At the DFT-r2SCAN level, hexagonal Mg3Pd (space group #194) shows a volume of 19.3 Å³ per atom. Measurements on Mg3Pd (P63cm) find a volume of 19.39 Å³/atom (293 K, diffraction).
At the r2SCANh level, triclinic Hg7Zn8SnS16 (space group #1) shows a ΔHf of -0.58 eV per atom.
At the band alignment (HSE06, as a correction to r2SCAN) level, the (110) surface of Gd3GaO6 (space group Cmc21) shows a conduction-band discontinuity ΔEC with respect to InP (HSE06 hybrid functional) of 3.39 eV, a hole barrier height Φh from InP (HSE06) of 0.54 eV and a limiting energy barrier from InP at the lowest-energy facet with the HSE06 hybrid functional of 0.54 eV.
According to DFT-HSE06, tetragonal AgCuIn2Te4 (space group #121) has a theoretical min. direct gap of 0.72 eV and a theoretical Eg^SOC of 0.48 eV.